Simulation summary

According to r2SCAN+rVV10, Y2ScRh3Ni6 [C2/m] has a theoretical VBM–CBM gap of 0.00 eV.
According to HSEsol, Bi2S2Se [Immm] has a theoretical VBM–CBM gap of 1.16 eV.
At the DFT (LDA) level, La6AlInC2 [Fm-3m] shows a theoretical VBM–CBM gap of 0.00 eV.
At the DFT (PBEsol) level, In3AlP2Sb2 [Pmm2] (remark: doubtful: the gap is so narrow that the bands may be crossed or inverted) shows a theoretical VBM–CBM gap of 0.08 eV.
At the AM05+SOC level, NaZr2BiTe2 [R-3m] (at 4.5 GPa) shows a theoretical VBM–CBM gap of 0.00 eV.
According to hybrid DFT (HSE06), NbPt3S8 [P-3m1] has a theoretical VBM–CBM gap of 0.00 eV.
At the PBE0 level, SrCaAl2Si2O8F2 [C2] (-1.5% biaxial strain in the (010) plane) shows a theoretical VBM–CBM gap of 8.04 eV.
According to hybrid DFT (HSE06), CrRu2Sn [R-3m] (remark: doubtful) has a theoretical VBM–CBM gap of 0.28 eV.
At the PBEsol+DMFT level, B2 NiMn (+3% uniaxial strain along [111]) shows a theoretical VBM–CBM gap of 0.00 eV. As measured, unstrained NiMn (L1_0, P4/mmm) has a band gap of 0 eV (a metal, no gap).
According to HSE03, Mg2ZnO3 [I4/mmm] (at 8 GPa) has a theoretical VBM–CBM gap of 4.29 eV.
At the hybrid DFT (HSE06) level, AgNi2VS4 [P-42m] (+2.4% uniaxial strain along [110]) (remark: doubtful) shows a theoretical VBM–CBM gap of 1.26 eV.
According to HSE06+D3, MgSc2Se4 [R-3m] has a theoretical VBM–CBM gap of 2.38 eV. In experiments on MgSc2Se4 (Fd-3m), the band gap is 2.3 eV (powder, optical absorption).